compound	space group	case	functional	remark	result	experiment
rhombohedral Nb₅CN₄	R3̄m	at 5 GPa	r²SCAN	-	density of states within about 0.2 eV of the Fermi level 0.395 states/eV per atom	-
Li3SrGaTe4	P-43m	-	PW91	-	lowest optical phonon at the zone centre (negative if imaginary) 44.99 cm⁻¹	-
CdTeMoO₆	-	nanosheet	BLYP	-	electron affinity 4.55 eV	-
KScSn2O6	Amm2	-	GGA-PBEsol	-	formation energy -1.99 eV/atom	-
nitratine (NaNO₃)	R3̄c	-	GGA-PBEsol	without LO-TO splitting	highest zone-center phonon 1412 cm-1	NaNO3 (R-3c): highest zone-centre phonon = 1384 cm⁻¹ (powder, film, micro-Raman)
CsCl-type LaHg	Pm3̄m	-	PBE+D3	-	volume 29.0 Å³/atom	volume = 28.85 Å³/atom (diffraction)
monoclinic InAlO₃	C2/m	-	GGA-PBE	doubtful	hole mass (harmonic mean over directions) 0.875 m_e	-
rhombohedral AuAg₃In	R3m	-3% biaxial strain in the (0001) plane	GGA-PBEsol	-	theoretical band gap 0.00 eV	-
PbSi3CGe3	Pmm2	+2% biaxial strain in the (100) plane	GGA-PBE	-	density of states within about 0.2 eV of the Fermi level 0.197 states/eV per atom	-
CaGaGeH	P3m1	-1% biaxial strain in the (0001) plane	GGA-PBE	-	hole mass (harmonic mean over directions) 0.114 m_e; energy relative to the unstrained cell 1.926 meV/atom; mean in-plane stress, positive in tension -1.679 GPa	-
monoclinic ordered W₀.₂₅Mo₀.₇₅S₂	Cm	+1.5% uniaxial strain along [001]	PBE+D3(BJ)	without LO-TO splitting	highest zone-center phonon 465 cm-1	-
1T-SnSe₂	-	-2.25% uniaxial strain along [0001]	r2SCAN+rVV10	-	theoretical band gap 0.77 eV	unstrained SnSe2 (P-3m1): band gap = 1.31 eV (indirect absorption edge at 5-300 K)
TaNb2WO8	Cmm2	-	MS2	doubtful: it includes the strain energy of another functional's geometry	formation energy -2.48 eV/atom	-
monoclinic Nb₆C₅	C2/m	-	PBEsol+SOC	-	theoretical band gap 0.00 eV	Nb6C5 (phase not stated): band gap = 0 eV (a metal, no gap)
trigonal Ti₂Se₂STe	P3m1	at 2 GPa	PBE+D3(BJ)	-	theoretical band gap 0.00 eV	-
h-BN	P6₃/mmc	-	PBE0	-	theoretical smallest direct gap 5.601 eV	BN (hexagonal (layered), P63/mmc): smallest direct gap = 6.42 eV (film, 300 K, photocurrent excitation spectroscopy)
orthorhombic BaPbTi₂O₆	Imm2	-0.5% biaxial strain in the (001) plane	GGA-PBE	-	theoretical band gap 2.50 eV	-
TaTi3Si4	Pmmm	-	revTPSS	doubtful: it includes the strain energy of another functional's geometry	formation energy -0.58 eV/atom	-
tetragonal ZnP₄	P4₁2₁2	+2.4% uniaxial strain along [100], other dimensions held	MACE-MPA-0 (machine-learned potential)	-	energy relative to the unstrained cell 0.177 meV/atom; uniaxial stress, positive in tension 1.611 GPa	-
rock-salt GaP	Fm-3m	-	GFN1-xTB (tight binding)	-	volume 18.6 Å³/atom	GaP (F-43m): volume = 20.24 Å³/atom (diffraction)
SiO2	P6422	+4.5% uniaxial strain along [1-100]	PBE0@PBE	-	theoretical smallest direct gap 8.475 eV	unstrained SiO2 (P42/mnm): optical gap = 8.75 eV (single crystal, 290 K, optical absorption threshold)
Pb3Ti2SnO9	Pm	-	GGA-PBE	-	formation energy -2.02 eV/atom	-
beta-LiAl	Fd3̄m	-0.75% biaxial strain in the (001) plane	LDA	-	density of states within about 0.2 eV of the Fermi level 0.180 states/eV per atom; mean Fermi velocity 5.403 10⁵ m/s	-
trigonal Nb₂CN	P3m1	-	PW91	doubtful: it includes the strain energy of another functional's geometry	formation energy -0.98 eV/atom	-
Cu2ZnHfO4	P-3m1	-	GGA-PBE	-	magnetic moment 0.03 μB/atom	-
rhombohedral Mn₂NiCuSb₂	R3m	-	SCAN	-	magnetic moment 1.50 μB/atom	-
Ga2AlAs3	Imm2	-0.8% biaxial strain in the (001) plane	GGA-PBEsol	-	lowest optical phonon at the zone centre (negative if imaginary) 73.00 cm⁻¹	-
tetragonal Zr₂SnHfO₈	I4̄2m	-	GGA-PBE	without LO-TO splitting	highest zone-center phonon 683 cm-1	-
orthorhombic WRuO₄	Cmmm	-2.25% biaxial strain in the (100) plane	GGA-PBE	-	density of states within about 0.2 eV of the Fermi level 0.461 states/eV per atom; energy relative to the unstrained cell 22.75 meV/atom; mean in-plane stress, positive in tension -15.01 GPa	-
tetragonal Rb₂CaH₂Cl₂	P4/mmm	-	r2SCAN+rVV10	-	theoretical band gap 4.17 eV	-
rhombohedral ordered In₀.₅Al₀.₅Bi	R3m	-	PBE+D3	-	volume 36.0 Å³/atom	-
Sb2Te3	-	sheet	PBE+D4	-	ionization potential 5.00 eV	-